Th3C2Cl in P6_3/mmc by r2SCAN meta-GGA → volume 21 Å³/atom
LiMgAg3 in P2_1/m by r2SCAN meta-GGA → volume 17 Å³/atom
Sr2Ir2Sn in C2/c by r2SCAN+rVV10 → volume 24 Å³/atom
ZnIn2SnAs4 in I-42m by r2SCAN+rVV10 → volume 27 Å³/atom
K2Pd2Sn in Immm by r2SCAN+rVV10 → volume 27 Å³/atom
SnS2 in Fd-3m by r2SCAN+rVV10 → volume 23 Å³/atom
Ba2FeO4 in P21/c by r2SCAN meta-GGA → volume 17 Å³/atom
Zr3Co8Ga in R3m by r2SCAN meta-GGA → volume 14 Å³/atom
Th5CoSb3 in P6_3/mcm by r2SCAN+rVV10 → volume 28 Å³/atom
CaCdZn2Se4 in I-42m by r2SCAN+rVV10 → volume 27 Å³/atom
beta-Li2SnO3 by HSE06 hybrid DFT → volume 10 Å³/atom
Mg3Fe4V6O24 in P1 by r2SCAN+U → volume 13 Å³/atom
Ti5Si in R32 by r2SCAN meta-GGA → volume 16 Å³/atom
ScHf3N2 in P-3m1 by r2SCAN meta-GGA → volume 16 Å³/atom
Ti2Be2Ga in P4/mbm by r2SCAN meta-GGA → volume 13 Å³/atom
InTaO3 in C2/m by r2SCAN+rVV10 → volume 16 Å³/atom
CdBeSe2 in I-42d by r2SCAN+rVV10 → volume 22 Å³/atom
DyNi4P2 in P4_2/mnm by r2SCAN meta-GGA → volume 13 Å³/atom
In2SnTe in I-42d by HSE06+D3 → volume 35 Å³/atom
Pt3Cu4Zn in Immm by r2SCAN meta-GGA → volume 13 Å³/atom
Y4S5 in I4/m by r2SCAN+rVV10 → volume 23 Å³/atom
KNbO(P2O7) in P2_1/c by r2SCAN meta-GGA → volume 15 Å³/atom; vs lab value: volume 14.96 Å³/atom (diffraction)
MnFe3Al4 in P4/mmm by DFT (PBEsol) → volume 12 Å³/atom
HfH2Te in R-3m by r2SCAN+rVV10 → volume 15 Å³/atom